ZB indium phosphide (biaxially strained by +1% in the (111) plane) was studied in DFT (LDA), where its volume equals 25.2 Å³ per atom. When unstrained InP (F-43m) is measured, the volume is 25.27 Å³/atom (diffraction). cubic Ni<sub>3</sub>CoSi<sub>8</sub> (Pm-3m, cubic) was studied in DFT (PBEsol), where its volume equals 12.8 Å³ per atom. Within GW (G₀W₀@PBEsol), tetragonal Ga<sub>3</sub>InP<sub>4</sub> (P-4m2, tetragonal) is found to have a theoretical E<sub>gap</sub> of 1.97 eV. Within DFT (PBEsol), Li (Fm-3m) is found to have an e-ph coupling constant of 0.381 and a mean free path of electrons at room temperature of 10.53 nm. Experimentally, Li (phase not stated) has an electron–phonon coupling constant of 0.45 (point-contact (transport-like) lambda, free-electron model, point-contact spectroscopy). Within DFT (PBEsol), tetragonal CsBr<sub>2</sub>F (P4/mmm, tetragonal) (+3% biaxial strain parallel to (001), zero out-of-plane strain) is found to have an energy difference ΔE with respect to the unstrained lattice of 5.035 meV atom⁻¹ and a direction-averaged in-plane stress σ<sub>ip</sub> (positive for tension) of 0.789 GPa. Within HSE06@PBE, MgCdSe2 (P-4m2) is found to have a theoretical E<sub>gap</sub> of 2.38 eV. Within DFT (PBEsol), rock salt lanthanum bismuthide is found to have a modulus of rigidity (Hill average) of 28.25 GPa, a Hill Young's modulus E<sub>H</sub> of 71.94 GPa, an elastic stiffness coefficient c<sub>11</sub> of 133.0 GPa, an elastic stiffness coefficient c<sub>12</sub> of 12.79 GPa, an elastic stiffness coefficient c<sub>44</sub> of 16.11 GPa and a max. Γ phonon freq. (computed cell) of 122.5 cm-1. Within WC, cubic Na<sub>3</sub>KO<sub>2</sub> (Pn-3m, cubic) is found to have a ΔH<sub>f</sub> of -1.21 eV atom⁻¹. Within DFT (LDA), B1 sodium chloride is found to have an incompressibility of 32 GPa. Experiment gives NaCl (Fm-3m) a bulk modulus of 25 GPa (B1 rock salt, 300 K, earlier elasticity measurements). zinc blende cadmium selenide (F-43m, cubic) was studied in rSCAN, where its harmonic average of the effective mass of holes over crystal directions equals 0.222 m_0. In the lab, CdSe (P63mc) shows a hole mass of 0.6 m_e (density-of-states). Within DFT (r2SCAN), beta-lithium aluminide (Fd-3m, cubic) (biaxially strained by -2% in the (001) plane) is found to have a density of states N(E) averaged over approximately E<sub>F</sub> ± 0.2 eV of 0.135 states/eV per atom, an unscreened plasma energy averaged over polarisation directions of 2.713 eV, an in-plane Drude plasma frequency of 2.590 eV, a ħω_p,c of 2.944 eV, an orientation-averaged ρλ product of 40.23 10⁻¹⁶ Ω m² and a bulk resistivity × MFP, basal plane of 44.70 10⁻¹⁶ Ω m². hexagonal tantalum diboride (8 GPa) was studied in PET-OMAD-S (machine-learned potential), where its volume equals 8.8 Å³ per atom. Experiment gives TaB2 (P6/mmm) at ambient pressure a volume of 8.90 Å³/atom (diffraction). wurtzite ZnS (P63mc) was studied in PET-OMat-S (machine-learned potential), where its volume equals 20.2 Å³ per atom. When ZnS (P63mc) is measured, the volume is 19.81 Å³/atom (diffraction). MgO (Fm-3m) (+2.25% shear strain between [001] and [110]) was studied in hybrid DFT (HSE06), where its theoretical lowest direct band-gap energy E<sub>dir</sub> equals 6.341 eV. Measurements on unstrained MgO (Fm-3m) find a band gap of 7.8 eV. Within RPBE, trigonal AlBP<sub>2</sub> (P3m1, trigonal) is found to have a volume of 16.4 Å³ per atom. cubic boron arsenide (F-43m, cubic) (9 GPa) was studied in DFT (PBEsol), where its length of lattice vector a equals 4.691 Å, its crystal density equals 5.517 g/cc, its mean distance to the closest neighbouring atom equals 2.031 Å, its shortest As nearest-neighbour distance equals 2.031 Å, its maximum first-shell As–neighbour separation r<sub>max</sub> equals 2.031 Å and its change in cell volume equals -5.523 %. In the lab, BAs (F-43m) at ambient pressure shows a = 4.777 Å. In the lab, BAs (zincblende, F-43m) at ambient pressure shows a density of 5.22 g/cm³ (300 K). cubic tantalum carbide was studied in DFT (PBEsol), where its density of states N(E) averaged over approximately E<sub>F</sub> ± 0.2 eV equals 0.314 states/eV per atom and its ⟨v<sub>F</sub>⟩ equals 9.614 10⁵ m/s. Within DFT (PBEsol), O3-sodium cobalt oxide (biaxially strained by +1% in the (0001) plane) is found to have a theoretical E<sub>gap</sub> of 0.79 eV. hexagonal Mo<sub>2</sub>TiCN<sub>2</sub> (P-6m2, hexagonal) was studied in hybrid DFT (HSE06), where its theoretical E<sub>gap</sub> equals 0.00 eV. Within DFT (PBE), δ′-NbN (P63/mmc) (+2.4% biaxial strain in the (0001) plane, other dimensions held) is found to have a density of states N(E) averaged over approximately E<sub>F</sub> ± 0.2 eV of 0.226 states/eV per atom and a ⟨v<sub>F</sub>⟩ of 4.742 10⁵ m/s. tetragonal AlB<sub>2</sub>P<sub>2</sub>As (I-4m2, tetragonal) (ε_[001] = +0.5%, uniaxial) was studied in HSE06@PBE, where its theoretical lowest direct band-gap energy E<sub>dir</sub> equals 1.445 eV. trigonal Al<sub>3</sub>ScN<sub>4</sub> (P3m1, trigonal) was studied in DFT (PBEsol), where its crystal density equals 3.325 g/cc, its mean distance to the closest neighbouring atom equals 1.916 Å, its length of lattice vector a equals 3.199 Å, its length of lattice vector c equals 10.25 Å and its average Sc-site bond length (4 nearest neighbors) equals 2.036 Å. cubic gallium antimonide (4 GPa) was studied in r2SCAN+D4, where its volume equals 26.7 Å³ per atom. Within PET-OMAD-S (machine-learned potential), hexagonal ZrY<sub>3</sub>B<sub>8</sub> (P6/mmm, hexagonal) is found to have an elastic stiffness coefficient c<sub>44</sub> of 170.3 GPa, a max. Γ phonon freq. (computed cell) of 698.0 cm-1, an YB<sub>2</sub>–ZrB<sub>2</sub> mixing energy (P6/mmm endmembers as reference) of 6.068 meV atom⁻¹, a Hill-averaged Poisson ratio of 0.139, a speed of sound (longitudinal, polycrystalline) of 8.370 km/s and a transverse elastic wave velocity in the polycrystal of 5.422 km/s.